Compound	Symmetry	measured	Functional	Average volume per atom [Å^3/atom]
Sn2Mn	I4/mcm, #140	volume 20.13 Å³/atom (diffraction)	rVV10	20
B20 RuGe	P2_13, #198	-	MS2	14
Ag2RbSbS4	P3_221, #154	volume 26.49 Å³/atom (diffraction)	optB88-vdW	27
AuHf	P4/nmm, #129	-	r²SCAN	19
BiPS4	Ibca	volume 24.13 Å³/atom (diffraction)	PBE+D3	23
NdB6	Pm-3m	volume 10.05 Å³/atom (diffraction)	revPBE	10
Ti5Si3	P6_3/mcm, #193	volume 15.57 Å³/atom (diffraction)	revTPSS	15
orthorhombic ScLaO3	Pnma, #62	volume 13.31 Å³/atom (diffraction)	GGA-PBE	14
sulvanite-type NbCu3S4	-	volume 20.80 Å³/atom (294 K, diffraction)	GGA-PBEsol	20
zircon-type VBiO4	-	volume 14.63 Å³/atom (diffraction)	r²SCAN	14
Tl2Te3	Cc, #9	volume 32.91 Å³/atom (diffraction)	OFR2	34
ZnNd2BaO5	I4/mcm, #140	volume 14.72 Å³/atom (diffraction)	r2SCAN+D3	15
A15 Cr3Ga	Pm-3n	volume 12.58 Å³/atom (diffraction)	AM05	12
cubic MnKF3	-	volume 14.70 Å³/atom (298 K, diffraction)	revPBE	16
UAl3	Pm-3m	volume 19.23 Å³/atom (diffraction)	r2SCANh	20
Sn3NaK3Se8	P4/nbm, #125	-	rev-vdW-DF2	30
AlB2-type TbB2	-	volume 12.20 Å³/atom (diffraction)	rVV10	12
Eu3S4	I-43d, #220	volume 22.14 Å³/atom (diffraction)	r²SCAN	23
hcp Ru	P63/mmc	volume 13.57 Å³/atom (diffraction)	B3LYP	14
Pb3(B3O7)(NO3)	Pnma	volume 13.46 Å³/atom (293 K, diffraction)	MS2	14
rock salt RbBr	-	volume 40.65 Å³/atom (diffraction)	r2SCAN+rVV10	40
FeCuSe2	P-42m, #111	FeCuSe2 (P-42c): volume 21.12 Å³/atom (diffraction)	r²SCAN	21
β-Mo2N	-	volume 11.76 Å³/atom (diffraction)	revPBE	12
B2 NiTi	Pm-3m, #221	NiTi (P21/m): volume 13.70 Å³/atom (diffraction)	DFT-LDA	13